Simulation summary

PET-OMat-S (machine-learned potential) predicts that CdHgSTe in P2 (-1.5% biaxial strain in the (100) plane) has an average volume per atom of 28 A^3/atom.
Measurements on Te (P3221) find a volume of 33.77 Å³/atom (diffraction). r²SCAN+D3(BJ) predicts that trigonal Te in P3_221 has an average volume per atom of 34 A^3/atom.
Experiment gives ZrPtSi (Pnma) a volume of 16.17 Å³/atom (295 K, diffraction). PBE gives ZrPtSi in F-43m an average volume per atom of 19 A^3/atom.
GFN1-xTB (tight binding) gives ZrTi3O8 in P-4m2 (+1.5% uniaxial strain along [001]) an average volume per atom of 11 A^3/atom.
PET-OMat-S (machine-learned potential) predicts that Y3Ni13B2 in P6/mmm (at 3 GPa) has an average volume per atom of 13 A^3/atom.
MACE-MPA-0 (machine-learned potential) gives SnGe in R3m (+2% biaxial strain in the (0001) plane) an average volume per atom of 30 A^3/atom.
PBE+U predicts that NaV7O12 in R-3 has an average volume per atom of 11 A^3/atom.
PBEsol gives GaAl4N5 in Imm2 an average volume per atom of 11 A^3/atom.
PBEsol gives Ag4PdCuSn2 in Pm (+0.75% biaxial strain in the (001) plane) an average volume per atom of 17 A^3/atom.
PET-OMAD-S (machine-learned potential) gives ScInAl2N4 in I-4 (-2.4% uniaxial strain along [001]) an average volume per atom of 12 A^3/atom.
When unstrained ScAlO3 (Pnma) is measured, the volume is 9.30 Å³/atom (283 K, diffraction). PET-MAD-S 1.6 (machine-learned potential) gives orthorhombic perovskite ScAlO3 (+1.2% biaxial strain in the (001) plane) an average volume per atom of 9 A^3/atom.
PET-OMat-S (machine-learned potential) predicts that La2Ni2I in P-6m2 has an average volume per atom of 26 A^3/atom.
PET-MAD-S 1.6 (machine-learned potential) predicts that SrCuSb in P6_3/mmc has an average volume per atom of 26 A^3/atom.
PBEsol predicts that ZrTi3NbN5 in I4mm (-1.2% biaxial strain in the (001) plane) has an average volume per atom of 10 A^3/atom.
When BaGaBO3F2 (P63/m) is measured, the volume is 12.54 Å³/atom (diffraction). SevenNet-0 (machine-learned potential) predicts that BaGaBO3F2 in P-62c has an average volume per atom of 13 A^3/atom.
LDA gives Cd3GaC in Pm-3m an average volume per atom of 18 A^3/atom.